Computed values

* Cd3SeTe2 (Imm2), external pressure of 8 GPa: PBE calculated smallest direct gap 0.944 eV
* SnZrO3 (Pm-3m), cell parameters taken from PbZrO3: HSE06@PBE calculated smallest direct gap 2.723 eV
* ordered Zn0.5Cd0.5S0.5Se0.5 (Pm), ε_[010] = +2%, uniaxial: HSE06@PBE calculated smallest direct gap 1.862 eV [experiment: Zn0.5Cd0.5S0.5Se0.5 (wurtzite, P63mc): band gap = 2.43 eV (film, 300 K, optical transmission)]
* zinc-blende Si0.5Sn0.5: GW (G₀W₀@PBE) calculated smallest direct gap 1.252 eV
* BaSrHfTiO6 (Pmmm), -3% uniaxial strain along [001], other dimensions held: PBE0+D3(BJ) calculated smallest direct gap 4.714 eV
* beta-disodium disulfide, biaxially strained by +1% in the (0001) plane: GW (G₀W₀@PBE) calculated smallest direct gap 3.007 eV
* ordered Ge1.5Si1.5N4 (Imm2), biaxially strained by +3% in the (001) plane: HSE06@PBE calculated smallest direct gap 3.152 eV
* PbCdGeS4 (I-4), -1.2% biaxial strain in the (001) plane: PBEsol calculated smallest direct gap 2.317 eV
* Li2NbBiO6 (R3), -1% biaxial strain in the (0001) plane: r2SCAN calculated smallest direct gap 2.000 eV
* AlB2N2As (Cm): PBEsol calculated smallest direct gap 1.335 eV
* HfGeSi2O8 (I-4m2), biaxially strained by -0.8% in the (001) plane: PBE0@PBE calculated smallest direct gap 3.701 eV
* ordered Al0.25Ga0.75N (Pmm2): PBE+D3(BJ) calculated smallest direct gap 1.802 eV [experiment: Al0.25Ga0.75N (alloy, P63mc): band gap = 3.95 eV (film, 106 nm, 300 K, spectroscopic ellipsometry)]
* BaCaMgTeO6 (F-43m), cell parameters taken from BaSrMgTeO6: r2SCAN calculated smallest direct gap 3.216 eV
* CsCdIBr2 (P4/mmm): HSE06 calculated smallest direct gap 1.731 eV
* ordered Mg0.5Cd0.25Zn0.25O (C2/m), (100) in-plane biaxial strain of +2%, no out-of-plane cell relaxation: LDA calculated smallest direct gap 1.214 eV
* MgSeO4 (magnesium selenate) (Cmcm), cell parameters taken from MgCrO4: r²SCAN0 calculated smallest direct gap 6.277 eV
* NbWReS6, sheet, +2.4% biaxial strain in its plane: GLLB-SC calculated smallest direct gap 1.551 eV
* Rb4SnS4 (P-43m): PBEsol calculated smallest direct gap 2.038 eV
* GeTi2O6 (C222): LDA calculated smallest direct gap 3.725 eV
* Ga3P2As (P3m1), external pressure of 4 GPa: PBE+D3(BJ)+SOC calculated smallest direct gap 1.439 eV
* Mg5ZnS6 (C2/m), ε_[100] = +1%, uniaxial: HSE06@PBE calculated smallest direct gap 3.170 eV
* orthorhombic caustic soda: GLLB-SC calculated smallest direct gap 6.847 eV
* willemite-II Si3N4 (I-43d), at 1.5 GPa: PBE calculated smallest direct gap 4.234 eV [experiment: Si3N4 (cubic spinel, Fd-3m) at ambient pressure: band gap = 4.8 eV (powder, soft X-ray absorption and emission spectroscopy)]
* GaS (gallium monosulfide) (P6_3mc), shear strain of +1.12% between the [1-100] and [11-20] directions: HSE06@PBE calculated smallest direct gap 2.508 eV [experiment: unstrained GaS (P63/mmc): smallest direct gap = 3.05 eV]